How well do first-principles methods describe C15 LaNi2?

Volume. Calculations give 15.74 Å³/atom with AM05, 15.28 Å³/atom with LDA, 17.89 Å³/atom with BLYP, 16.56 Å³/atom with MACE-MPA-0 (machine-learned potential), 16.49 Å³/atom with PET-OMat-S (machine-learned potential), 16.72 Å³/atom with PBE, 16.36 Å³/atom with HSE06, 16.03 Å³/atom with r2SCAN+rVV10, 16.97 Å³/atom with optPBE-vdW, 16.28 Å³/atom with r2SCAN, 17.21 Å³/atom with rVV10, 15.72 Å³/atom with HSEsol, 15.77 Å³/atom with PBEsol and 15.9 Å³/atom with TM. In the lab it is 15.86 Å³/atom (diffraction).

Lattice constant a. Calculations give 7.31 Å with r2SCAN, 7.375 Å with PBE and 7.233 Å with PBEsol. Measurements give 7.247 Å (diffraction).